Computed values

Q: What does PBE0@PBE give for zinc-blende SiGe [F-43m] (+0.8% biaxial strain in the (110) plane)?
A: The calculated lowest direct bandgap is 2.947 eV.

Task: estimate the DFT (PBE) result for W4Ti [R-3m, #166].
Answer: density ρ 16.25 g/cc, average nearest-neighbor distance 2.729 Å, unit cell dimension a 4.478 Å, unit cell dimension c 13.83 Å and mean distance d_avg of the 8 nearest atoms from the Ti site 2.767 Å

Q: What does DFT (PBE) give for aluminum nitride (+1.5% uniaxial strain along [11-20], other dimensions held)?
A: The elastic strain energy is 2.665 meV atom⁻¹ and the uniaxial stress (tension positive) is 5.380 GPa.

Task: estimate the LDA+SOC result for sodium monophosphide [P4/mmm, #123].
Answer: D(E) averaged from about 0.2 eV below to about 0.2 eV above EF 0.268 states/eV per atom and average Fermi velocity 10.91 10⁵ m/s

Q: What does DFT (PBEsol) give for chalcopyrite ZnGeAs2 [I-42d] (-1% biaxial strain in the (110) plane) (remark: doubtful: the gap is so narrow that the bands may be inverted)?
A: The hole eff. mass (directional harmonic avg.) is 0.052 mₑ.
When unstrained ZnGeAs2 (chalcopyrite, I-42d) is measured, the hole mass is 0.4 m_e.

Q: What does r2SCAN meta-GGA give for W5VRb2O18 [Cmmm, #65]?
A: The net magnetic moment μ is 0.0 μ_B/atom.

Q: What does HSEsol give for Pb2ZrTiO6 [Imm2]?
A: The calculated band gap Eg is 3.9 eV.

Task: estimate the PBE0@PBE result for wurtzite cadmium telluride [P63mc, #186].
Answer: calculated band gap Eg 2.0 eV
Measurements on CdTe (P63mc) find a band gap of 1.47 eV (film, UV-Vis absorption).

Task: estimate the DFT (PBEsol) result for Ti2NbSi2Ge [P2/m, #10] (+4.5% biaxial strain in the (001) plane, other dimensions held).
Answer: D(E) averaged from about 0.2 eV below to about 0.2 eV above EF 0.604 states/eV per atom, elastic strain energy 58.06 meV atom⁻¹ and average of the two in-plane principal stresses (tension taken as positive) 12.59 GPa

Task: estimate the DFT (PBE) result for ordered Sc0.6Al0.4N [R-3m, #166] (-1.5% biaxial strain in the (0001) plane).
Answer: elastic strain energy 7.844 meV atom⁻¹ and average of the two in-plane principal stresses (tension taken as positive) -8.342 GPa

Task: estimate the r2SCAN+D3(BJ) result for GaInSe3 [R32, #155] (remark: doubtful: it includes the strain energy of another functional's geometry).
Answer: E_form -0.6 eV/atom

Task: estimate the DFT (PBE) result for a free-standing 2D crystal of ordered W0.5Mo0.5O3 (+2% uniaxial strain in its plane, at right angles to a shortest lattice vector, other dimensions held).
Answer: average nearest-neighbor distance 1.783 Å, thickness between the outermost atoms 6.381 Å, distance from oxygen to the closest atom in its first coordination shell 1.680 Å and distance from O to its farthest first-shell neighbor 2.131 Å

Q: What does DFT (PBEsol) give for Co3IrGeSi3 [R3, #146] (at 2.5 GPa)?
A: The volume strain εV is -1.022 %.

Q: What does PET-OMat-S (machine-learned potential) give for a free-standing 2D crystal of molybdenum ditelluride (+2% biaxial strain in its plane)?
A: The elastic strain energy is 9.216 meV atom⁻¹ and the average in-plane stress (tensile positive) is 1.931 N/m.

Q: What does SevenNet-l3i5 (machine-learned potential) give for CuMn3F8 [P2/m, #10]?
A: The cell volume per atom is 13 Å³/atom.

Task: estimate the DFT (PBEsol) result for calcite-type zinc carbonate (at 10 GPa).
Answer: cell volume per atom 9 Å³/atom
Experimentally, ZnCO3 (R-3c) at ambient pressure has a volume of 9.39 Å³/atom (diffraction).

Task: estimate the DFT-LDA result for cubic cadmium selenide [F-43m, #216].
Answer: cell volume per atom 27 Å³/atom
In the lab, CdSe (P63mc) shows a volume of 28.05 Å³/atom (diffraction).

Q: What does optB88-vdW give for CoTiSi [Pnma, #62] (-1.5% uniaxial strain along [010]) (remark: doubtful: the average over energy may be far from the value at the Fermi level itself, and can even change the other way)?
A: The D(E) averaged from about 0.4 eV below to about 0.4 eV above EF is 0.808 states/eV per atom.

Q: What does HSEsol give for cubic sodium antimonide?
A: The calculated lowest direct bandgap is 1.129 eV.
Experiment gives Na3Sb (hexagonal, Na3As type, P63/mmc) a band gap of 1.1 eV (n-type).

Q: What does DFT (PBEsol) give for AgBiO3 [R-3] (+3.6% uniaxial strain along [0001], other dimensions held)?
A: The D(E) averaged from about 0.2 eV below to about 0.2 eV above EF is 0.749 states/eV per atom, the elastic strain energy is 4.592 meV atom⁻¹ and the uniaxial stress (tension positive) is 2.820 GPa.

Q: What does PET-OMat-S+D3(BJ) (machine-learned potential) give for Pb2Na2Cl3I3 [P-4m2, #115] (at 1 GPa)?
A: The cell volume per atom is 39 Å³/atom.

Q: What does PET-OMAD-S (machine-learned potential) give for NiCo2RuSi8 [R3m, #160] (at 2.5 GPa)?
A: The cell volume per atom is 13 Å³/atom.

Q: What does DFT (PBE) give for PdPtFe2 [Pmm2, #25]?
A: The net magnetic moment μ is 1.6 μ_B/atom.

Q: What does SCAN give for AlTiBi2O6 [P4/mmm, #123] (remark: doubtful: it includes the strain energy of another functional's geometry)?
A: The E_form is -2.2 eV/atom.